First-principles data

cobalt monosilicide (Pnma, no. 62) / DFT-PBEsol / volume: 11.3 Å³ per atom
hcp yttrium / SevenNet-0 (machine-learned potential) / volume: 32.5 Å³ per atom; vs expt.: volume = 33.01 Å³/atom (diffraction)
MoSi2-type Au2Al (I4/mmm) / optPBE-vdW / volume: 17.1 Å³ per atom
NaAgCdSe2 (P3m1, no. 156) / r2SCAN-L / volume: 24.2 Å³ per atom